First-principles data

Calculations on Li<sub>2</sub>NiF<sub>5</sub> (Immm) with r2SCAN+U yield a maximum on-site magnetic moment of 0.89 μB, a μ<sub>0M</sub> of 0.00 T and a FM stabilisation energy against the most favourable competing order of -78 meV per magnetic atom.

Calculations on Li2Fe3MoO6 (Cm) with r2SCAN+U yield a maximum on-site magnetic moment of 3.93 μB, a μ<sub>0M</sub> of 0.00 T and a FM stabilisation energy against the most favourable competing order of -20.8 meV per magnetic atom.

Calculations on TbTiGe (P4/nmm) with GGA-PBE (remark: 4f moments left out) yield a maximum on-site magnetic moment of 0.38 μB, a μ<sub>0M</sub> of 0.04 T, an abs((N_↑ − N_↓)/(N_↑ + N_↓)) at E<sub>F</sub> of 18 % and a FM stabilisation energy against the most favourable competing order of 8 meV per magnetic atom. In the lab, TbTiGe (P4/nmm) shows an ordered moment of 9 μB (for Tb, 2 K, neutron powder diffraction).

Calculations on U<sub>2</sub>O<sub>5</sub> (Cmmm) with r2SCAN+rVV10 yield a maximum on-site magnetic moment of 0.89 μB, a μ<sub>0M</sub> of 0.00 T and a FM stabilisation energy against the most favourable competing order of -15 meV per magnetic atom.

Calculations on Li<sub>2</sub>CoO<sub>2</sub> (Immm) with r²SCAN yield a maximum on-site magnetic moment of 2.49 μB, a μ<sub>0M</sub> of 0.00 T and a FM stabilisation energy against the most favourable competing order of -6 meV per magnetic atom.

Calculations on LiNi<sub>2</sub>VO<sub>4</sub> (P-1) with r2SCAN+U yield a maximum on-site magnetic moment of 1.67 μB, a μ<sub>0M</sub> of 0.00 T and a FM stabilisation energy against the most favourable competing order of -13 meV per magnetic atom.

With r2SCAN+U, we obtain for Rb3Co2O5 (P1) (remark: the magnetic order is undecided) a maximum on-site magnetic moment of 2.89 μB, a μ<sub>0M</sub> of 0.07 T and a FM stabilisation energy against the most favourable competing order of -227 meV per magnetic atom.

Calculations on the lithium manganese tin sulfide LiMnSn2S6 (C2/m, no. 12) with GGA-PBE yield a maximum on-site magnetic moment of 2.21 μB, a μ<sub>0M</sub> of 0.00 T, an abs((N_↑ − N_↓)/(N_↑ + N_↓)) at E<sub>F</sub> of 0.0 % and a FM stabilisation energy against the most favourable competing order of -0.6 meV per magnetic atom.

Calculations on UAu<sub>4</sub>Al<sub>4</sub> (I4/mmm) with r²SCAN yield a maximum on-site magnetic moment of 2.66 μB, a μ<sub>0M</sub> of 0.00 T, an abs((N_↑ − N_↓)/(N_↑ + N_↓)) at E<sub>F</sub> of 0.0 % and a FM stabilisation energy against the most favourable competing order of -4 meV per magnetic atom.

With GGA-PBE, we obtain for UAuSi (Pnma) a maximum on-site magnetic moment of 2.29 μB, a μ<sub>0M</sub> of 0.56 T, an abs((N_↑ − N_↓)/(N_↑ + N_↓)) at E<sub>F</sub> of 85 % and a FM stabilisation energy against the most favourable competing order of 39 meV per magnetic atom.

Calculations on GdRhBi (P6<sub>3</sub>mc) with r²SCAN yield a maximum on-site magnetic moment of 7.07 μB, a μ<sub>0M</sub> of 0.00 T, an abs((N_↑ − N_↓)/(N_↑ + N_↓)) at E<sub>F</sub> of 0.0 % and a FM stabilisation energy against the most favourable competing order of -8 meV per magnetic atom.

With r²SCAN, we obtain for Ta<sub>12</sub>Mo<sub>2</sub>Ni<sub>5</sub> (F222) a maximum on-site magnetic moment of 0.56 μB, a μ<sub>0M</sub> of 0.06 T, an abs((N_↑ − N_↓)/(N_↑ + N_↓)) at E<sub>F</sub> of 5 % and a FM stabilisation energy against the most favourable competing order of 0.0 meV per magnetic atom.

Calculations on Mn<sub>3</sub>In<sub>2</sub>O<sub>8</sub> (C2) with GGA-PBE yield a maximum on-site magnetic moment of 3.12 μB, a μ<sub>0M</sub> of 0.23 T and a FM stabilisation energy against the most favourable competing order of -65 meV per magnetic atom.

Calculations on GaCr4Se8 (Imm2) with GGA-PBE yield a maximum on-site magnetic moment of 2.68 μB, a μ<sub>0M</sub> of 0.45 T, an abs((N_↑ − N_↓)/(N_↑ + N_↓)) at E<sub>F</sub> of 96 % and a FM stabilisation energy against the most favourable competing order of 18.3 meV per magnetic atom.

With r2SCAN+rVV10, we obtain for K<sub>2</sub>CuIO<sub>6</sub> (Fm-3m) a maximum on-site magnetic moment of 0.86 μB, a μ<sub>0M</sub> of 0.19 T, an abs((N_↑ − N_↓)/(N_↑ + N_↓)) at E<sub>F</sub> of 100 % and a FM stabilisation energy against the most favourable competing order of 95 meV per magnetic atom.

With r²SCAN, we obtain for CaTiF<sub>5</sub> (C2/c) (remark: the magnetic order is undecided) a maximum on-site magnetic moment of 0.69 μB, a μ<sub>0M</sub> of 0.11 T and a FM stabilisation energy against the most favourable competing order of 0.0 meV per magnetic atom.

Calculations on KFe4Nb3O12 (P1) with r2SCAN+U yield a maximum on-site magnetic moment of 3.35 μB, a μ<sub>0M</sub> of 0.00 T and a FM stabilisation energy against the most favourable competing order of -53 meV per magnetic atom.

Calculations on AgFeS<sub>2</sub> (Pmc2<sub>1</sub>) with r²SCAN yield a maximum on-site magnetic moment of 3.39 μB, a μ<sub>0M</sub> of 0.00 T and a FM stabilisation energy against the most favourable competing order of -488.5 meV per magnetic atom.

Calculations on VOF<sub>2</sub> (P3<sub>1</sub>21) with GGA-PBE yield a maximum on-site magnetic moment of 0.76 μB, a μ<sub>0M</sub> of 0.00 T and a FM stabilisation energy against the most favourable competing order of -19 meV per magnetic atom.

With r2SCAN+U, we obtain for KMnF4 (C2/c) (remark: the magnetic order is undecided) a maximum on-site magnetic moment of 3.26 μB, a μ<sub>0M</sub> of 0.54 T and a FM stabilisation energy against the most favourable competing order of 0.0 meV per magnetic atom. Experiment gives KMnF4 (P21/c) an ordered moment of 3.06 μB (for Mn, low temperature, neutron diffraction).

With r2SCAN+U+rVV10, we obtain for NaMnBr3 (R3c) a maximum on-site magnetic moment of 4.54 μB, a μ<sub>0M</sub> of 0.00 T and a FM stabilisation energy against the most favourable competing order of -23 meV per magnetic atom.

Calculations on MgIrF<sub>7</sub> (Imma) with r²SCAN yield a maximum on-site magnetic moment of 0.86 μB, a μ<sub>0M</sub> of 0.00 T and a FM stabilisation energy against the most favourable competing order of -2.1 meV per magnetic atom.

With r2SCAN+U+rVV10, we obtain for Rb<sub>2</sub>NiFeCl<sub>6</sub> (P4/mmm) a maximum on-site magnetic moment of 3.55 μB, a μ<sub>0M</sub> of 0.00 T and a FM stabilisation energy against the most favourable competing order of -103 meV per magnetic atom.

Calculations on ReCo3P2 (Pmn21) with r²SCAN yield a maximum on-site magnetic moment of 1.60 μB, a μ<sub>0M</sub> of 0.00 T, an abs((N_↑ − N_↓)/(N_↑ + N_↓)) at E<sub>F</sub> of 0.0 % and a FM stabilisation energy against the most favourable competing order of -12.2 meV per magnetic atom.

With r²SCAN, we obtain for T′-La2CuO4 (I4/mmm) (remark: the magnetic order is undecided) a maximum on-site magnetic moment of 0.08 μB, a μ<sub>0M</sub> of 0.01 T, an abs((N_↑ − N_↓)/(N_↑ + N_↓)) at E<sub>F</sub> of 9 % and a FM stabilisation energy against the most favourable competing order of 3 meV per magnetic atom. Experimentally, La2CuO4 (Cmce) has an ordered moment of 0.5 μB (for Cu, neutron diffraction).

With r²SCAN, we obtain for GdBe<sub>2</sub>Si<sub>2</sub> (I4/mmm) a maximum on-site magnetic moment of 7.07 μB, a μ<sub>0M</sub> of 0.00 T, an abs((N_↑ − N_↓)/(N_↑ + N_↓)) at E<sub>F</sub> of 0.0 % and a FM stabilisation energy against the most favourable competing order of -32 meV per magnetic atom.

With r²SCAN, we obtain for Cr4CoGaGe2 (I4/mcm) (remark: the magnetic order is undecided) a maximum on-site magnetic moment of 3.09 μB, a μ<sub>0M</sub> of 0.18 T, an abs((N_↑ − N_↓)/(N_↑ + N_↓)) at E<sub>F</sub> of 7 % and a FM stabilisation energy against the most favourable competing order of -223 meV per magnetic atom.

Calculations on V<sub>5</sub>O<sub>6</sub> (P-1) with r2SCAN+U yield a maximum on-site magnetic moment of 1.99 μB, a μ<sub>0M</sub> of 0.00 T and a FM stabilisation energy against the most favourable competing order of -200 meV per magnetic atom.

Calculations on NaFe<sub>2</sub>O<sub>3</sub> (Cm) with r2SCAN+U yield a maximum on-site magnetic moment of 3.73 μB, a μ<sub>0M</sub> of 0.00 T, an abs((N_↑ − N_↓)/(N_↑ + N_↓)) at E<sub>F</sub> of 0.0 % and a FM stabilisation energy against the most favourable competing order of -32 meV per magnetic atom.

Calculations on Sc<sub>3</sub>Ti<sub>2</sub>Ga<sub>3</sub> (P6<sub>3</sub>/mcm) with GGA-PBE yield a maximum on-site magnetic moment of 0.41 μB, a μ<sub>0M</sub> of 0.00 T, an abs((N_↑ − N_↓)/(N_↑ + N_↓)) at E<sub>F</sub> of 0.0 % and a FM stabilisation energy against the most favourable competing order of -5 meV per magnetic atom.

With r2SCAN+U, we obtain for KFeMoF6 (Cm) a maximum on-site magnetic moment of 3.46 μB, a μ<sub>0M</sub> of 0.00 T and a FM stabilisation energy against the most favourable competing order of -3 meV per magnetic atom.

Calculations on Sr<sub>3</sub>Cr<sub>2</sub>O<sub>8</sub> (C2) with r2SCAN+U yield a maximum on-site magnetic moment of 0.77 μB, a μ<sub>0M</sub> of 0.13 T and a FM stabilisation energy against the most favourable competing order of 1 meV per magnetic atom. Measurements on Sr3Cr2O8 (monoclinic, orbitally ordered, C2/c) find a saturation moment per atom of 0.1515 μB (single crystal, in a saturating field, 1.5 K, pulsed high-field magnetisation).